[r2SCAN meta-GGA] CsKLa2Mg8Al8N16 (space group I4/m), no spin: V/N = 12.7 Å³/atom
[r2SCAN meta-GGA] Ru1 Sc2 Sn1 (space group Fm-3m): shear elastic modulus = 30 GPa, Young's modulus (Y) = 82 GPa
[HSE06 hybrid DFT] BiGaO3 (space group Pcca): calculated direct band gap = 3.17 eV, calculated band gap including spin-orbit coupling = 2.91 eV
[r2SCAN meta-GGA] Cu2MgHfO4 (space group P2/m): enthalpy of formation = -2.32 eV atom⁻¹
[r2SCAN meta-GGA] Au2 Cs1 Sb2 Th1 (space group P6₃/mmc): shear elastic modulus = 22 GPa, Young's modulus (Y) = 57 GPa
[r2SCAN meta-GGA] Pt5 Sb1 Y10 (space group P4/nbm): bulk modulus = 74 GPa
[r2SCAN meta-GGA] V6N7 (space group P-6m2): V/N = 8.5 Å³/atom
[r2SCAN meta-GGA] TlInTaWO6 (space group Imma), (011) surface: γ_surf = 0.76 J/m2
[r²SCAN+rVV10] Ga4 Ge2 Pt1 Rb1(102) (space group P4/mmm) (remark: perhaps lowered by a distortion): γ_surf = 0.67 J/m2
[DFT (PBEsol)] Ga2 N4 Sb3 Ti8 (space group R3): V/N = 15.5 Å³/atom
[r2SCAN meta-GGA] Al1 Ca1 O4 Y1 (space group Pnma): V/N = 13.7 Å³/atom
[r2SCAN meta-GGA] Au2 Ba2 Pt1 (space group Amm2): shear elastic modulus = 17 GPa, Young's modulus (Y) = 45 GPa
[r2SCAN meta-GGA] Li3NdAs2 (space group P-3m1): V/N = 18.6 Å³/atom
[r2SCAN meta-GGA] N1 Ta1 (space group P-6): bulk modulus = 342 GPa; vs measured: N1 Ta1 (phase not stated): bulk modulus = 288 GPa
[HSE06 hybrid DFT] alpha-ZnP₂: calculated energy band gap = 2.16 eV; vs measured: band gap = 2.1 eV (single crystal, indirect gap)
[r2SCAN meta-GGA] Ge3 K2 P1 S11 Sc12 (space group P1): magnetic moment per atom = 0.00 μ_B/atom
[r²SCAN+rVV10] Cs2 Hf1 Mg3 Se6 (space group P2₁/c): calculated density = 4.76 g/cm3, ΔE vs. competing phases = 35 meV per atom, cohesive energy = 4.01 eV atom⁻¹
[r²SCAN+rVV10] Cu(N2)(PF6) (space group P213): magnetic moment per atom = 0.00 μ_B/atom
[r2SCAN meta-GGA] Al6 Mg4 O1 S12 (space group I-43m): enthalpy of formation = -1.37 eV atom⁻¹
[r²SCAN+rVV10] ordered AlSb₀.₅As₀.₅ (space group Pmm2): calculated energy band gap = 0.87 eV
[HSE06 hybrid DFT] In7 Ir8 K15 O30 (space group C2/m): calculated direct band gap = 2.74 eV, calculated band gap including spin-orbit coupling = 2.58 eV
[the study of adsorption in HSE06+D4 (starting from r²SCAN's structures)] In1 Na5 O4(101) (space group Pmmn) (remark: at this coverage): H* adsorption energy ΔE_ads (hybrid DFT, HSE06+D4) = -0.70 eV
[r2SCAN meta-GGA] Ir1 O20 Ta1 Ti8 (space group I-4): V/N = 11.6 Å³/atom
[r²SCAN+U+rVV10] C1 Fe1 O6 Se1 Tl1 (space group R3): shear elastic modulus = 23 GPa, Young's modulus (Y) = 61 GPa